Calculated properties

compound, symmetry, system, experiment, functional, result
Ti4WN4, I4/m, -, -, "the Boltzmann equation for a metal (r2SCAN, scaled by Ziman's formula, with PBEsol's spin-orbit correction)", "r2SCAN Ziman electron-phonon resistivity at 77 K, SOC-corrected where applicable 2.48 μΩ-cm"
spinel Na2WO4, -, "gap: HSE06, wavelength: 589, thickness: 500", "refractive index = 1.679 (powder, at 589 nm, grain immersion)", "an independent-particle absorption spectrum (r2SCAN, shifted to HSE06's gap)", computed blueshift of the optical absorption onset from the electronic band gap 0.00 eV; n(589 nm) 1.82; 589 nm birefringence 0.000
NaCu3S3, P-31m, -, -, r2SCAN, bulk elastic modulus 47 GPa
CuFeO3, R-3, -, -, r2SCANh, E_form -1.18 eV per atom
Ag2HgGeSe2S2, C2, (110) surface, -, r2SCAN, E_surf 0.29 J m-2
BiIn2Te3, P-3m1, -, -, "r2SCAN+rVV10, from the optical spectrum", free-carrier plasma energy 4.24 eV
Ti4GeN2, Cmcm, -, -, r2SCAN, min. optical phonon freq. (Γ point) 122 cm-1; highest Γ-point phonon frequency without LO–TO splitting 587 cm-1
SrCoGa4, Pmma, -, -, PBEsol, bulk elastic modulus 67 GPa
InAlO3, P63/mmc, "temperature: 300, carriers: holes, doping: 19", -, "AMSET, without screening, in r2SCAN with spin-orbit coupling", "hole mobility at 300 K (AMSET) 14.1 cm²/Vs; Seebeck coefficient calculated with AMSET at 300 K and a hole concentration of 10¹⁹ cm⁻³ 481 uV/K; p-type PF_max (AMSET, 300 K) 10.3 μW/(cm K²)"
Cu2MgGeTe4, I-4, -, -, r2SCAN, E_form -0.33 eV per atom
Zn4OS3, P-43m, (110) surface, -, r2SCAN, E_surf 0.50 J m-2
Zr3ZnN, Cmcm, -, -, "r2SCAN, intrinsic part, bands filled at 300 K", r²SCAN intrinsic SHC for a spin current polarized along its flow direction 1 ħ/e S/cm; r2SCAN SHC -21 ħ/e S/cm
CoAs2O6, P-31m, (10-11) surface, -, r2SCAN, E_surf 1.03 J m-2
Sr3Mo2O9, R-3c, -, -, r2SCAN, net magnetization 0.00 μB per atom
Ba2Rh2Sn, Immm, -, -, r2SCAN, bulk elastic modulus 46 GPa
Sc3NCl3, R-3, -, -, r2SCAN, reflectivity difference ΔR between polarisations at λ = 633 nm 6 points